We ran rev-vdW-DF2 on La2MgTe4 in R-3m and found that its average electron effective mass is 0.57 m₀.
We ran HSE06+D3 on C2H6Zn in P21/c and found that its average electron effective mass is 0.66 m₀.
We ran SCAN on MgAl2O4 spinel in Fd-3m (-1% biaxial strain in the (110) plane) and found that its average electron effective mass is 0.39 m₀.
When CsBrCl2 (caesium dichlorobromide) in P63/mmc ((0001) plane strained biaxially by +3%) is calculated with DFT (r2SCAN), the average electron effective mass is 2.69 m₀.
We ran PBEsol+D3(BJ) on C15H15N3O2 in P-1 (at 3 GPa) and found that its average electron effective mass is 2.07 m₀.
When Li5PO in P4/mmm is calculated with DFT-LDA, the average electron effective mass is 0.49 m₀.
When SrAg2S2 in I4/mmm is calculated with DFT (PBEsol), the average electron effective mass is 0.14 m₀.
When ZnPdY2O6 in R-3 is calculated with SCAN+rVV10, the average electron effective mass is 2.21 m₀.
When Sr4N2FCl in R-3m is calculated with DFT (PBEsol), the average electron effective mass is 0.34 m₀.
We ran TM on Li2MgI4 in Cmmm and found that its average electron effective mass is 0.43 m₀.
We ran DFT (PBEsol) on X2-Y2SiO5 in C2/c (-2% biaxial strain in the (001) plane) and found that its average electron effective mass is 0.56 m₀.
We ran r²SCAN+D3(BJ) on dimorphite (As4S3) in Pnma (at 0.5 GPa) and found that its average electron effective mass is 0.96 m₀.
We ran DFT (PBEsol) on Bi4ZnMgSe8 in R3m (remark: doubtful: the gap is so narrow that the bands may be inverted) and found that its average electron effective mass is 0.25 m₀.
When Sr3Ga3Ge2TaO14 in P321 (+3% biaxial strain in the (0001) plane) is calculated with DFT (r2SCAN), the average electron effective mass is 0.42 m₀.
When C4Cl6Ge2O4Ru in P21/c (at 3 GPa) is calculated with optB88-vdW (remark: doubtful), the average electron effective mass is 2.93 m₀.
We ran M06-SX on Ag2BaSiSe4 in I-42m and found that its average electron effective mass is 0.18 m₀.
When Mo2PbIn2O8 in R-3m is calculated with DFT (r2SCAN) (remark: doubtful), the average electron effective mass is 1.97 m₀.
We ran r²SCAN+D3(BJ) on PaRbF6 in Cmme (remark: doubtful) and found that its average electron effective mass is 7.12 m₀.
We ran GAM on C16H10ZnN4O2 in P-1 (+2.4% uniaxial strain along [100]) (remark: doubtful) and found that its average electron effective mass is 5.09 m₀.
When C6H8Te4 in P1 (at 4 GPa) is calculated with DFT-LDA, the average electron effective mass is 0.71 m₀.
We ran DFT (r2SCAN) on ordered In0.5Ga0.5P in P3m1 ((0001) plane strained biaxially by +0.75%) and found that its average electron effective mass is 0.12 m₀. Experimentally, In0.5Ga0.5P (alloy, F-43m) has an electron mass of 0.092 m_e (film, optically detected cyclotron resonance).
When CuLaO2 in P63/mmc is calculated with TASK, the average electron effective mass is 0.91 m₀.
When BaHfS3 in R-3 is calculated with vdW-DF2, the average electron effective mass is 0.84 m₀.
When LuY2Mg3N3O3 in C2/m is calculated with AM05, the average electron effective mass is 0.22 m₀.
We ran rev-vdW-DF2 on Ag2CaC2O6 in P-3 and found that its average electron effective mass is 0.68 m₀.
When SrYAuS3 in Cmcm is calculated with DFT (PBEsol) (remark: doubtful), the average electron effective mass is 0.27 m₀.
We ran HISS on Na3MnCl5 in I4/mcm and found that its average electron effective mass is 0.41 m₀.
We ran rVV10 on CO2-III in Cmce (at 0.5 GPa) and found that its average electron effective mass is 0.72 m₀.
We ran r²SCAN+D3(BJ) on C10H4F2O2Te in Pnma (remark: doubtful) and found that its average electron effective mass is 2.48 m₀.
When NbZnAgO4 in I-4 ((001) plane strained biaxially by +1.5%) is calculated with DFT (r2SCAN), the average electron effective mass is 0.61 m₀.
When CdHg2S2Se in C2 is calculated with AK13, the average electron effective mass is 0.42 m₀.
When C17H10N5O8Se4 in P-1 (on the lattice of C17H10N5O8S4) is calculated with PBEsol+D3(BJ), the average electron effective mass is 5.93 m₀.